DFT results

β-zinc pyrovanadate / DFT-r2SCAN / average electron effective mass: 1.43 m0
vanadium diselenide, 2D sheet / LDA (VWN) / largest atomic spin magnetic moment: 0.757 μB
CsCl-type PdLi (space group Pm-3m), +2% biaxial strain in the (001) plane / DFT-PBEsol / density ρ: 7.194 g/cm3 / average nearest-neighbour interatomic distance: 2.572 Å / shortest bond length from Li to its first coordination sphere: 2.572 Å / largest Li–ligand distance in the first coordination shell: 2.572 Å / strain component in the direction normal to (001): -2.403 %
MnPtCo2Ni4 (space group Pmm2) / DFT-PBE (remark: doubtful: it includes the strain energy of another functional's geometry) / heat of formation: -0.01 eV per atom
Ni4CoSi10 (space group I4/mmm, tetragonal), (001) biaxial strain, ε = -1% / PET-OMat-S (machine-learned potential) / strain energy: 1.149 meV/atom / mean in-plane stress σ_∥ (positive = tensile): -1.386 GPa
HfPbO2S (space group P4/mmm, tetragonal), at p = 12 GPa / DFT (LDA) / mean atomic volume: 15.3 Å3/atom
CoW5 (space group Cmmm, orthorhombic), at p = 5 GPa / DFT-PBEsol / N(E) within ~0.2 eV of E_F: 0.908 states/eV per atom / degree of spin polarisation around E_F: -18.70 % / largest atomic spin magnetic moment: 1.184 μB
Mo2ZrN3 (space group Immm, orthorhombic) / MS2 (remark: doubtful: it includes the strain energy of another functional's geometry) / heat of formation: -0.70 eV per atom
In4Cu7Pd (space group P-3m1, trigonal) / PET-OMat-S (machine-learned potential) / mean atomic volume: 15.4 Å3/atom
Al4Te2SeS (space group Pm, monoclinic) / DFT-PBE / heat of formation: -0.50 eV per atom
rhombohedral double perovskite TaBiBa2O6, +2% (0001) biaxial strain, out-of-plane dimension fixed / DFT-PBEsol / theoretical energy band gap: 2.55 eV [measured: TaBiBa2O6 (R-3): band gap = 3.2 eV (film, 40 nm, optical absorption)]
W3MoSe4Te4 (space group Pmm2), +2% uniaxial strain along [001] / PBE+D3(BJ) / unit-cell edge length a: 3.384 Å / lattice parameter b: 13.33 Å / lattice constant c: 5.981 Å / density ρ: 9.068 g/cm3 / average nearest-neighbour interatomic distance: 2.602 Å / shortest bond length from Mo to its first coordination sphere: 2.547 Å
spinel ZnCr2S4 (space group Fd-3m), no spin / PBE+U (remark: doubtful: it includes the strain energy of another functional's geometry) / energy relative to the FM-initialized state: 2840 meV per Cr atom
InGaSSe (space group P-6m2), -2% uniaxial strain along [1-100] / HSE06@PBE / theoretical energy band gap: 1.44 eV
NiTi2 (space group Fd-3m, cubic), [001] axis strained uniaxially by +1.2% / DFT-r2SCAN / theoretical energy band gap: 0.00 eV
TiHfSr2O6 (space group P4/mmm, tetragonal), at p = 12 GPa / DFT-PBEsol / mean atomic volume: 12.1 Å3/atom
TaLi7O6 (space group R3, rhombohedral) / DFT-PBEsol / mean atomic volume: 9.2 Å3/atom
Pb2ZrTiO6 (space group Fm-3m) / SevenNet-0 (machine-learned potential) (remark: without LO-TO splitting) / highest phonon wavenumber at q = 0 (without LO–TO splitting): 787 1/cm
HgCd4Te5 (space group R3m, rhombohedral) / revPBE / heat of formation: -0.42 eV per atom
TiHf3Se8 (space group C2/m, monoclinic) / TPSS (remark: doubtful: it includes the strain energy of another functional's geometry) / heat of formation: -1.16 eV per atom
stannite ZnCu2GeTe4, (100) biaxial strain, ε = +1% / DFT-PBE / mean atomic volume: 28.4 Å3/atom
VSi3 (space group Pm-3n, cubic), keeping the VGe3 lattice / DFT-PBEsol / net spin moment: 0.35 μB/atom
H2SeO4 (space group P212121), +0.5% uniaxial strain along [010] / rev-vdW-DF2 / strain energy: -0.019 meV/atom / stress along the uniaxial loading direction (positive for tension): 0.172 GPa
Hf2ZrTiO8 (space group P2/m), +1.5% uniaxial strain along [001] / SevenNet-0+D3(BJ) (machine-learned potential) / strain energy: 0.969 meV/atom / stress along the uniaxial loading direction (positive for tension): 1.744 GPa